Calculated properties

compound & symmetry & case & measured & method & remark & result \\
\hline
Mg5S3SeTe & Imm2 & at 2 GPa & - & r2SCAN & without LO-TO splitting & highest optical phonon frequency at Γ 393 cm-1 \\
In2AuPd & P-3m1 & under biaxial strain of -3% in the (0001) plane & - & HSE12 & - & N(E) within ~0.2 eV of E_F 0.403 states/eV per atom; mean Fermi velocity ⟨v_F⟩ 9.959 10⁵ m/s; total energy per atom referenced to zero strain 4.328 meV per atom; average in-plane stress (tensile positive) -0.856 GPa \\
Ge2BiSbSe5 & Cm & +0.5% axial strain in the [100] direction & - & GW (G0W0 from HSE06) & - & calculated bandgap 0.4 eV \\
Pt4NbV3 & I4/mmm & on the lattice of Co4NbV3 & - & r2SCAN+rVV10 & - & N(E) within ~0.2 eV of E_F 0.601 states/eV per atom \\
Sc2S2Te & Immm & under biaxial strain of +1.5% in the (100) plane & - & PET-OMAD-S (machine-learned potential) & - & total energy per atom referenced to zero strain 3.797 meV per atom; average in-plane stress (tensile positive) 1.637 GPa \\
Ag2Ti & I4/mmm & - & - & PET-OMat-S (machine-learned potential) & - & atomic volume 17 Å³/atom \\
zinc blende mercury telluride & - & +3% strain along the [111] axis, no transverse cell relaxation & - & r2SCAN & - & ⟨d_NN⟩ 2.874 angstrom; minimum distance from Hg to its nearest neighbors 2.874 angstrom; d_max from Hg to its first coordination shell 2.891 angstrom \\
NiNb5 & Cmmm & 10 GPa & - & r2SCAN+rVV10 & - & N(E) within ~0.2 eV of E_F 0.882 states/eV per atom \\
InSrNaF6 & P312 & 2.5 GPa & - & optB88-vdW & - & atomic volume 15 Å³/atom \\
K2NiF4-type ZrBa2O4 & - & under biaxial strain of -1.5% in the (001) plane & - & PBEsol & - & total energy per atom referenced to zero strain 5.899 meV per atom; average in-plane stress (tensile positive) -3.919 GPa \\
InAg2Ca & Fm-3m & 3 GPa & - & PBEsol & - & atomic volume 20 Å³/atom \\
RuLiF6 & P312 & +3% biaxial strain in (11-20), no Poisson relaxation & - & r2SCAN+D3(BJ) & - & magnetic moment per atom 0.4 μ_B/atom \\
Zn & Fm-3m & - & - & HSE03 & - & N(E) within ~0.2 eV of E_F 0.298 states/eV per atom; mean Fermi velocity ⟨v_F⟩ 15.16 10⁵ m/s \\
VTl3Se2S2 & Fmm2 & - & - & HSE06 & - & formation energy -0.6 eV/atom \\
Zn4Sc3Si2 & P-62m & - & - & HSE12s & - & calculated bandgap 0.0 eV \\
InAlPSb & R3m & on the lattice of InGaPSb & - & HSE06 & - & calculated direct band gap 0.217 eV \\
TlF (thallium fluoride) & P4/nmm & - & - & HSE06 & - & calculated direct band gap 3.834 eV \\
cubic BaFeO3 & Pm-3m & - & - & PET-OMat-S (machine-learned potential) & - & lowest optical-branch frequency at the BZ center (negative for an imaginary mode) 166.5 cm-1 \\
PdKCsI3Cl & Pm & - & - & HISS & - & longitudinal sound velocity v_l (polycrystalline) 2.002 km s⁻¹; v_t (polycrystal) 1.117 km s⁻¹; elastic-constant Debye temperature T_D 105.5 K \\
chalcopyrite cadmium germanium phosphide & - & - & band gap 1.72 eV & HISS & - & calculated direct band gap 2.246 eV \\
GaSiTe & C2/m & - & - & r2SCAN+rVV10 & - & calculated bandgap 0.8 eV \\
SnMnCd & P4/nmm & - & - & r2SCAN & not the ground state & calculated bandgap 0.0 eV \\
MgSrO2 & P4/nmm & - & - & r2SCAN-L & - & atomic volume 14 Å³/atom \\
ZnMg4S5 & R3m & - & - & HSE06 & without LO-TO splitting & highest optical phonon frequency at Γ 417 cm-1 \\